Computed values

In experiments on GaTaO4 (P2/c), the band gap is 4.61 eV (powder, diffuse reflectance). Calculations on orthorhombic gallium tantalate in Cmmm, orthorhombic with DFT-HSE06 yield a computed widest gap near the Fermi level of 3.697 eV and a computed gap between filled and empty levels of 3.697 eV.

Calculations on tetragonal Ge2Si3 in I-4m2, tetragonal with DD-r2SCANH yield a computed widest gap near the Fermi level of 0.968 eV and a computed gap between filled and empty levels of 0.968 eV.